manganese chromite (space group F-43m), +2% biaxial strain in the (001) plane | LDA | maximum spin magnetic moment on a single atom: 4.274 Bohr magnetons
chromium(II,III) fluoride (space group C2/c), spins alternating (110) planes | vdW-DF2 | maximum spin magnetic moment on a single atom: 3.673 Bohr magnetons | ΔE vs. ferromagnetic start: -0.69 meV per Cr atom [expt.: Cr2F5 (C2/c): ordered moment = 2.66 μB (for Cr, 2 K, neutron powder diffraction)]
La2FeAlO6 (space group I4/m), +3% biaxial strain in the (110) plane | LAK | maximum spin magnetic moment on a single atom: 4.141 Bohr magnetons
HgNiC2O6 (space group R-3) | PBE+U | maximum spin magnetic moment on a single atom: 1.810 Bohr magnetons
Rb3K3MnO4 (space group P63mc) | PBE+U | maximum spin magnetic moment on a single atom: 4.500 Bohr magnetons
K2LiCo3F12 (space group C2/m) | PBE+U | maximum spin magnetic moment on a single atom: 3.260 Bohr magnetons
RbCr8O16 (space group P-1) | PBE+U | maximum spin magnetic moment on a single atom: 2.500 Bohr magnetons
WTi3O8 (space group C222), -1.5% biaxial strain in the (010) plane | PBEsol | maximum spin magnetic moment on a single atom: 0.447 Bohr magnetons | energy relative to the unstrained structure: 4.100 meV per atom | ⟨σ_∥⟩ (tension positive): -3.679 GPa
CoPd5Br2, two-dimensional structure, on the lattice of CoPd5I2 | HSE06 | maximum spin magnetic moment on a single atom: 2.585 Bohr magnetons
Cu2MnF8 (space group P21/c) | PBE+U | maximum spin magnetic moment on a single atom: 3.210 Bohr magnetons
Gd2Rh3Ga9 (space group Cmcm) | PBE+U | maximum spin magnetic moment on a single atom: 6.920 Bohr magnetons
BaSrMn2O5 (space group Pmc21), spins ferromagnetic | TPSS | maximum spin magnetic moment on a single atom: 3.536 Bohr magnetons
VW2NbS8 (space group P3m1) | PBE+D3(BJ) | maximum spin magnetic moment on a single atom: 0.781 Bohr magnetons
AlBiFe2O6 (space group R3) | PBE | maximum spin magnetic moment on a single atom: 3.659 Bohr magnetons | directionally averaged hole effective mass (harmonic mean): 1.602 m_e
La11Ni4In9 (space group Cmmm) | PBE | maximum spin magnetic moment on a single atom: 0.000 Bohr magnetons
CaMnSe2 (space group I41/amd) | PBEsol | maximum spin magnetic moment on a single atom: 4.412 Bohr magnetons
Mn2Co2N (space group Cmmm), +4.5% shear strain between [010] and [100] | HSE06 | maximum spin magnetic moment on a single atom: 2.872 Bohr magnetons
Sr2ZrRuO6 (space group P4/mmm) | HSE06 | maximum spin magnetic moment on a single atom: 0.606 Bohr magnetons
Ca3VRhO6 (space group R-3c) | r2SCAN | maximum spin magnetic moment on a single atom: 1.840 Bohr magnetons
MnP-type iron monophosphide (space group Pnma) | r2SCAN | maximum spin magnetic moment on a single atom: 1.216 Bohr magnetons [expt.: ordered moment = 0.46 μB (for Fe, 4.2 K, Fe I site)]
SrY2CoO5 (space group Immm) | PBEsol (remark: doubtful: the k-mesh, or the interpolation on it, may be too coarse) | maximum spin magnetic moment on a single atom: 1.703 Bohr magnetons
Zr9Cr3ReC (space group P63/mmc) | PBE | maximum spin magnetic moment on a single atom: 0.000 Bohr magnetons
LFP (space group R-3) | LDA+U (remark: not the ground state) | maximum spin magnetic moment on a single atom: 3.713 Bohr magnetons [expt.: LiFePO4 (olivine, Pnma): ordered moment = 3.93 μB (single crystal, for Fe, 10 K, single-crystal neutron diffraction)]
perovskite RbMnF3 (space group Pm-3m), +1.6% biaxial strain in the (001) plane | r2SCAN | maximum spin magnetic moment on a single atom: 4.583 Bohr magnetons | energy relative to the unstrained structure: 2.672 meV per atom | ⟨σ_∥⟩ (tension positive): 2.034 GPa